Computed values

At the WC level, MoNbV$_{4}$ (space group I$\bar{4}$m2) shows a density of states N(E) averaged over approximately E$_{F}$ ± 0.4 eV of 0.888 states/eV per atom. At the PET-OMat-S (machine-learned potential) level, ordered Cs0.5K0.25Rb0.25CaSb (space group I4mm) shows a polycrystalline transverse sound velocity of 1.585 km/s and a θ$_{D}$ from elastic constants of 150.8 K. At the GGA-PBEsol level, OPYZn (space group R$\bar{3}$m) shows a V/N of 16.0 A^3/atom. At the optB86b-vdW level, IrO$_{8}$W$_{3}$ (space group Immm) (remark: doubtful: it includes the strain energy of another functional's geometry) shows an enthalpy of mixing ΔH$_{mix}$ from the P42/mnm end members IrO$_{2}$ and WO$_{2}$ of 16.13 meV atom⁻¹. At the r2SCAN meta-GGA level, Au3TaS3Te (space group R3m) shows a V/N of 27.0 A^3/atom. At the r2SCAN meta-GGA level, B11 AuTi (space group P4/nmm) shows a formation energy of -0.48 eV/atom. At the PET-OMat-S (machine-learned potential) level, Al$_{3}$P$_{2}$Sb (space group I$\bar{4}$m2) (-2% isotropic strain within the (001) plane) shows an E$_{strain}$ of 6.122 meV atom⁻¹ and a mean in-plane stress σ$_{∥}$ (positive = tensile) of -2.130 GPa. At the HSE06 hybrid DFT level, NbPt (space group P4/mmm) shows a V/N of 16.0 A^3/atom. According to GGA-PBEsol, AlBGaP$_{3}$ (space group P3m1) (-0.75% isotropic strain within the (0001) plane) has a V/N of 17.1 A^3/atom. At the optPBE-vdW level, rhombohedral NiF3 (space group R-3c) shows a highest spin magnetic moment among all atomic sites of 0.810 μ_B. At the HSE06 hybrid DFT level, L12 FePd$_{3}$ (+4.5% isotropic strain within the (110) plane) shows a density of states N(E) averaged over approximately E$_{F}$ ± 0.2 eV of 0.357 states/eV per atom, an electron spin polarization in an energy window around E$_{F}$ of -34.38 %, a highest spin magnetic moment among all atomic sites of 3.882 μ_B, an E$_{strain}$ of 48.61 meV atom⁻¹ and a mean in-plane stress σ$_{∥}$ (positive = tensile) of 11.59 GPa. In the lab, unstrained FePd3 (Cu3Au type, Pm-3m) shows an ordered moment of 2.7 μB (for Fe). At the HSE06 hybrid DFT level, HfN$_{3}$NbRu (space group P312) shows a density of states N(E) averaged over approximately E$_{F}$ ± 0.4 eV of 0.379 states/eV per atom. According to GGA-PBEsol, B4N2AsP (space group Pm) (at 1.5 GPa) has a lowest optical-branch frequency at the BZ center (negative for an imaginary mode) of 158.4 cm^-1. According to r2SCAN meta-GGA, L12 MnPt3 (space group Pm-3m) (+2% biaxial strain in the (111) plane) (remark: without LO-TO splitting) has an ω$_{max}$(Γ) of 207 cm^-1. At the r2SCAN+D3(BJ) level, MgSe$_{4}$Tl$_{2}$ (space group R$\bar{3}$m) (remark: doubtful: the gap is so narrow that the bands may be inverted) shows a hole effective mass (harmonic mean over directions) of 1.146 mₑ. At the GGA-PBEsol level, cadmium oxide (space group Fm$\bar{3}$m) shows a V/N of 12.9 A^3/atom. As measured, it has a volume of 12.94 Å³/atom (diffraction).